First-principles data

At the HISS level, tetragonal Na<sub>2</sub>ZnGe<sub>2</sub>Se<sub>6</sub> in I4/mcm, #140 (r2SCAN+rVV10 optimized structure) shows a calculated band gap of 2.57 eV. Experiment gives Na2ZnGe2Se6 (tetragonal) a band gap of 2.36 eV.
At the HSE06 with spin-orbit coupling level, PtAs2 in Pa-3 (on the r2SCAN structure) shows a calculated band gap of 0.64 eV. As measured, it has a band gap of 0.5 eV (ceramic, thermal gap, approximate, resistivity vs temperature).
At the DD-RSH-CAM with spin-orbit coupling level, wolframite InTaO<sub>4</sub> in P2/c, #13 (geometry: r2SCAN) shows a calculated band gap of 6.49 eV.
At the G0W0@HSE06 level, α-MnS (geometry: r2SCAN) shows a calculated band gap of 3.48 eV.
According to DD-RSH-CAM with spin-orbit coupling, orthorhombic SrZrO<sub>3</sub> in Pnma, #62 (geometry: r2SCAN) has a calculated band gap of 6.60 eV.
According to PBE0, Na1 O6 Sc1 Se2 in Pnma has a calculated band gap of 6.22 eV. In the lab, it shows an optical gap of 5.5 eV (298 K, UV-vis diffuse reflectance).
At the DFT-r2SCAN level, sulvanite Cu3NbSe4 in P-43m shows a calculated band gap of 1.54 eV. Experimentally, it has a band gap of 2.13 eV (optical).
At the G0W0@r2SCAN, plus r2SCAN's shift by spin-orbit coupling level, InSb2S4Cl in C2/m (on the r2SCAN+rVV10 structure) shows a calculated band gap of 2.31 eV. In experiments on it, the band gap is 1.8 eV (UV-vis diffuse reflectance).